[B3LYP] galenobismutite (PbBi₂S₄) (remark: it relaxed far from the starting structure): computed least direct gap = 2.20 eV
[HSE06+D3] cubic Ti₄Ni₂O (titanium nickel oxide) (Fd3̄m): elastic constant C33 = 363 GPa, elastic constant C44 = 128 GPa, elastic constant C66 = 128 GPa
[rVV10] TaMn₂ Laves phase: formation energy = -0.27 eV/atom [measured: formation enthalpy = -43.51 kJ/mol (C14 Laves, MgZn2-type, high-temperature direct synthesis calorimetry)]
[OFR2] 211 MAX phase chromium aluminum carbide: spin moment of Cr = 0.88 μB, spin moment of C = 0.04 μB
[BEEF-vdW] wurtzite-stannite Cu₂CdSiS₄: computed band gap = 1.00 eV [measured: band gap = 2.52 eV (powder, UV/Vis/NIR diffuse reflectance)]
[vdW-DF2] Cs (Fm-3m): lattice constant a = 7.570 Å
[HSE06+D3] B2 GdRh: lattice constant a = 3.386 Å [measured: a = 3.44 Å (CsCl type)]
[BEEF-vdW] cubic CeOs₄P₁₂ (cerium osmium phosphide) (Im3̄): volume = 15.8 Å³/atom
[DFT (LDA)] spinel manganese thiochromite: formation energy = -0.59 eV/atom
[HISS] orthorhombic EuCdGeSe₄ (Ama2), lattice parameters and atomic positions from r2SCAN+rVV10: computed band gap = 2.13 eV [measured: band gap = 2.25 eV]
[DFT-r2SCAN] orthorhombic CaZn₂ intermetallic (Imma): lattice constant a = 4.530 Å, lattice constant b = 7.321 Å, lattice constant c = 7.451 Å [measured: a = 4.591, b = 7.337, c = 7.667 Å (on the paper's own axes)]
[vdW-DF3-opt2] orthorhombic chromium monoboride: volume = 8.2 Å³/atom [measured: volume = 8.50 Å³/atom (diffraction)]
[HSE06+D3] C15 YRh₂: formation energy = -0.89 eV/atom [measured: formation enthalpy = -0.678 eV per atom (by direct-synthesis calorimetry)]
[BLYP] hexagonal Lu₅In₃ intermetallic (P6₃/mcm): volume = 28.3 Å³/atom
[RPBE] chalcopyrite lithium indium telluride: formation energy = -0.66 eV/atom
[DFT-r2SCAN] Nd2Zr2O7 (Fd-3m): highest phonon at Γ with LO-TO splitting = 752 cm⁻¹
[r²SCAN+D3] orthorhombic Gd₄GaSbS₉ (Aea2): spin moment of Gd = 6.97 μB
[DFT-HSE06] orthorhombic antimony selenoiodide (Pnma): volume = 34.8 Å³/atom [measured: volume = 31.15 Å³/atom (diffraction)]
[r²SCANh] Zr₂InC MAX phase: formation energy = -0.87 eV/atom
[DFT-r2SCAN] orthorhombic GdScS₃ (gadolinium scandium sulfide) (Pnma): formation energy = -2.28 eV/atom
[RPBE] L12-ordered CoPt₃ (remark: in its own antiferromagnetic order): magnetic moment = 0.00 μB/atom [measured: saturation moment per atom = 0.7 μB]
[r²SCAN+D3] Laves phase CsBi₂: longitudinal speed of sound = 2.44 km/s, transverse speed of sound = 1.22 km/s, Debye temperature = 121 K [measured: Debye temperature = 123 K (single crystal, calorimetric, low-temperature specific heat)]
[PBE+D3] rhombohedral rhenium(III) chloride (R3̄m): volume = 25.8 Å³/atom [measured: volume = 26.13 Å³/atom (diffraction)]
[DFT-HSE06] zircon-type europium vanadate: formation energy = -2.86 eV/atom